First-principles data

PBE+D3 predicts that gallium nitride [P6_3/mmc] has an average volume per atom of 9.9 Å3/atom. In experiments on GaN (P63mc), the volume is 11.52 Å³/atom (diffraction).
PET-OMat-S (machine-learned potential) gives hafnium aluminum boride (HfAlB4) [Pmmm] an average volume per atom of 9.3 Å3/atom.
PET-OMat-S (machine-learned potential) predicts that calcium cadmium phosphide (CaCd2P2) [P-3m1] (under biaxial strain of -1% in the (0001) plane) has an average volume per atom of 22.5 Å3/atom. In the lab, unstrained CaCd2P2 (P-3m1) shows a volume of 22.28 Å³/atom (diffraction).
rev-vdW-DF2 gives gold thallium iodide (AuTlI4) [P2_1/c] (under biaxial strain of +1.5% in the (001) plane) an average volume per atom of 39.8 Å3/atom.